First-principles data

Task: estimate the Boltzmann equation in PET-OMat, on a structure that the potential relaxed and DFT didn't result for wolframite-type manganese molybdate (temperature: 300).
Answer: mean relative phonon linewidth at 300 K (BTE, machine-learning potential) 2.70 %, off-diagonal share of the lattice thermal conductivity at 300 K in an MLIP-based BTE calculation 9.00 %, relative weight of the four-phonon channel in the scattering of phonons that carry heat, from MLIP-based Boltzmann transport at 300 K 5.0 % and phonon MFP at 50% of cumulative κL at 300 K from the Boltzmann transport equation with an MLIP 10.2 nm

Task: estimate the isotropic Eliashberg theory in r2SCAN result for calcium zirconium arsenide (CaZrAs₂) (space group I4₁/amd) (spin-orbit: if heavy).
Answer: isotropic Eliashberg Tc (r2SCAN, SOC-corrected where applicable) 0.0 K

As measured, P2Te2O9 (Cc) has a band gap of 4.3 eV.
Task: estimate the DFT-r2SCAN result for P₂Te₂O₉ (space group Cc).
Answer: calculated band gap 4.22 eV

Task: estimate the DFT-HSE06 result for scandium gallium oxide (ScGaO₃) (space group P6₃cm).
Answer: static εr 14.7

Q: What does DFT-HSE06 give for hafnium vanadium oxide (HfVO₄) (space group C2/m)?
A: The calculated smallest direct band-gap energy Eg,dir is 3.18 eV and the bandgap calculated with spin–orbit coupling (SOC) is 3.15 eV.

Q: What does r2SCAN+rVV10 give for InAsSe (space group P1̄)?
A: The V/N is 27.4 Å3/atom.

Q: What does DFT-r2SCAN give for intermetallic DyFe₄Be (space group P6/mmm)?
A: The shear modulus is 71 GPa and the E is 178 GPa.

Q: What does DFT-r2SCAN give for Y₅GeS₄ (space group I4/m)?
A: The bulk resistivity at room temperature is 22.2 μΩ-cm.

As measured, SrSb2O6 (P-31m) has a volume of 14.35 Å³/atom (294 K, diffraction).
Task: estimate the DFT-r2SCAN result for PbSb2O6-type strontium metaantimonate.
Answer: V/N 14.5 Å3/atom

Task: estimate the DFT-r2SCAN result for zirconium germanide (Zr₃Ge) (space group P4₂/n).
Answer: density 6.81 g/cm3, energy relative to competing phases 8 meV per atom, cohesive energy Ec 5.83 eV per atom and density of states at the Fermi level 0.99 per eV per atom

Task: estimate the the Boltzmann equation for a metal (r2SCAN, scaled by Ziman's formula, with PBEsol's spin-orbit correction) result for strontium iridium phosphide (SrIrP) (space group P2₁3).
Answer: phonon contribution to the resistivity at 77 K from Ziman's formula with the r2SCAN functional and any spin-orbit coupling (SOC) correction 6.95 μΩ-cm

Task: estimate the DFT-r2SCAN result for intermetallic CaPtAl₆ (space group P4/mmm).
Answer: enthalpy of formation -0.54 eV per atom